Calculated properties

With MACE-MPA-0+D3(BJ) (machine-learned potential), we obtain for spinel CdAl$_2$O$_4$ an E$_{form}$ of -2.6 eV/atom. In the lab, it shows a formation enthalpy of -2.838 eV/atom (298 K, Kubaschewski's thermochemical tables).
With LAK, we obtain for M'-LuTaO4 (space group P2/c) (+1.5% uniaxial strain along [010]) a hole effective mass m$_h$* harmonically averaged over directions of 2.523 m_e.
Calculations on L12 LiAl$_3$ (+6.75% shear strain between [001] and [110]) with PBEsol (remark: doubtful) yield a mean Fermi velocity ⟨v$_F$⟩ of 11.40 10⁵ m/s.
Calculations on Ti2InC (space group P63/mmc) with SevenNet-l3i5 (machine-learned potential) yield an E$_{form}$ of -0.7 eV/atom.
Calculations on Mg$_3$PAs (space group Cmme, #67) (+2.4% uniaxial strain along [001]) with PBEsol yield a cell length a of 8.423 Å, a b-axis lattice constant of 8.653 Å, a unit-cell parameter c of 6.215 Å, a D$_{calc}$ of 2.622 g/cm^3, a mean distance to the closest neighbouring atom of 2.616 Å and a smallest first-neighbour distance of magnesium of 2.593 Å.
Calculations on AuLi$_2$AsO$_4$ (space group P-42m, #111) with SevenNet-l3i5 (machine-learned potential) (remark: without LO-TO splitting) yield a maximum zone-center phonon frequency (no LO-TO splitting) of 701 1/cm.
With LAK, we obtain for K$_2$RbBiCl$_6$ (space group Fm-3m, #225) an E$_{form}$ of -1.8 eV/atom.
With MACE-MPA-0 (machine-learned potential), we obtain for Mg$_3$SeTe$_2$ (space group P-3m1, #164) a C$_{44}$ of 27.35 GPa.
Calculations on δ-MoN (space group P63mc) (-2% uniaxial strain along [0001]) with MACE-MPA-0 (machine-learned potential) yield a total energy per atom referenced to zero strain of 7.290 meV per atom and an applied uniaxial stress (σ > 0 for tension) of -11.43 GPa.
With LDA, we obtain for half-Heusler ZrNiSn (space group F-43m, #216) (+1% biaxial strain in the (001) plane) a min. optical phonon freq. at Γ (imag. as negative) of 195.2 1/cm.
With PBE+D3(BJ), we obtain for WS$_2$ (space group P6$_3$/mmc, #194) (+1.2% biaxial strain in the (0001) plane) a volume of 18 Å³/atom. When unstrained WS2 (P63/mmc) is measured, the volume is 17.68 Å³/atom (diffraction).
With SCAN, we obtain for Hf$_2$TiVO$_8$ (space group Cmm2, #35) a total magnetic moment per atom of 0.1 μB per atom.
Calculations on HfZr$_2$Ti$_3$N$_6$ (space group Cm, #8) (+1.5% biaxial strain in the (001) plane) with r2SCAN yield a volume of 11 Å³/atom.
With PET-OMat-S (machine-learned potential), we obtain for L12 PtNi$_3$ (space group Pm-3m, #221) (at 8 GPa) a volume of 12 Å³/atom.
With r2SCAN, we obtain for TaWN$_2$ (space group Imm2, #44) a cell length a of 2.914 Å, a b-axis lattice constant of 5.753 Å, a unit-cell parameter c of 5.020 Å, a D$_{calc}$ of 15.50 g/cm^3 and a mean distance to the closest neighbouring atom of 2.198 Å.
Calculations on ordered Hg0.25Zn0.75Se0.25S0.25Te0.5 (space group Cm, no. 8) with LDA yield a volume of 25 Å³/atom.
Calculations on Lu12FeNi2Ga2 (space group I4/mmm) with PBE yield a cell length a of 9.275 Å and a unit-cell parameter c of 9.361 Å.
Calculations on alpha-quartz SiO$_2$ with BKS (force field) yield a structural energy difference relative to the P21 form of -67.91 meV per atom.
Calculations on Se (space group C2/m, #12) (at 3 GPa) with PBEsol yield a theoretical band gap of 0.0 eV. Experiment gives Se (hexagonal, P3121) at ambient pressure a band gap of 1.74 eV (300 K, direct).
Calculations on HfVTi$_2$O$_8$ (space group Cmm2, #35) (+0.5% biaxial strain in the (100) plane) with PET-OMat-S (machine-learned potential) yield a total energy per atom referenced to zero strain of 0.907 meV per atom and a half-trace of the in-plane stress tensor (compression negative) of 2.547 GPa.
Calculations on TaWAs$_2$Cl$_2$ (space group P-6m2, #187) (at 4 GPa) with PBE+D3(BJ) yield a density of states within about 0.2 eV of the Fermi energy of 0.500 states/eV per atom.
With LDA, we obtain for Fe2Pt3 (space group R-3m) a cell length a of 2.714 Å, a unit-cell parameter c of 31.60 Å, a D$_{calc}$ of 17.23 g/cm^3, a mean distance to the closest neighbouring atom of 2.508 Å, a smallest first-neighbour distance of platinum of 2.580 Å and a longest Pt–neighbour distance in the first coordination sphere of 2.826 Å.
Calculations on KPrH$_2$ (space group P-3m1, #164) (at 1.5 GPa) with PBEsol yield a cell length a of 3.362 Å, a unit-cell parameter c of 6.732 Å, a D$_{calc}$ of 4.587 g/cm^3 and a mean distance to the closest neighbouring atom of 2.506 Å.
With LDA, we obtain for NbRuCo$_2$ (space group P4/mmm, #123) (remark: doubtful: it includes the strain energy of another functional's geometry) an E$_{form}$ of -0.2 eV/atom.
Calculations on CdPb$_3$TeSe$_3$ (space group Cm, #8) with PBEsol (remark: doubtful; without LO-TO splitting) yield a maximum zone-center phonon frequency (no LO-TO splitting) of 134 1/cm.
With MS2, we obtain for wurtzite CdSe (space group P6$_3$mc, #186) a K$_0$ of 51 GPa. In experiments on CdSe (P63mc), the bulk modulus is 53 GPa (wurtzite).
Calculations on 3C-SiC (space group F-43m) with B3LYP yield a theoretical band gap of 3.0 eV. In experiments on SiC (F-43m), the band gap is 2.3 eV (β (cubic, 3C)).
With MACE-MPA-0+D3(BJ) (machine-learned potential), we obtain for MgZnSe$_2$ (space group P3m1, #156) (P3m1 order with 12% unlike pairs) an E$_{form}$ of -1.0 eV/atom.
With PBEsol, we obtain for Cs$_2$AgSbBr$_6$ double perovskite (space group Fm-3m, #225) (-3% biaxial strain in the (001) plane, other dimensions held) a theoretical band gap of 0.4 eV. Experimentally, unstrained Cs2AgSbBr6 (double perovskite, Fm-3m) has a band gap of 1.64 eV (indirect).
Calculations on Na6ZnSb2 (space group C2/m) with LDA yield a volume of 26 Å³/atom.
With PBEsol, we obtain for Ge$_3$Si$_3$N$_8$ (space group Imm2, #44) a theoretical E$_g$ (direct) of 1.956 eV.
With PBEsol, we obtain for PbHfO$_3$ (space group P4mm, #99) (-0.8% uniaxial strain along [001]) a volume of 14 Å³/atom. When unstrained PbHfO3 (Pbam) is measured, the volume is 13.97 Å³/atom (diffraction).